How well do first-principles methods describe Sn(IO3)4 (P-1)?

### Volume
| source | value | notes |
|---|---|---|
| r2SCAN+rVV10 | 15.35 Å³/atom | calculated |
| experiment | 15.65 Å³/atom | 296 K, diffraction |

### Band gap
| source | value | notes |
|---|---|---|
| r2SCAN+rVV10 | 3.33 eV | calculated |
| HSE06 | 4.21 eV | calculated |
| experiment | 3.96 eV | - |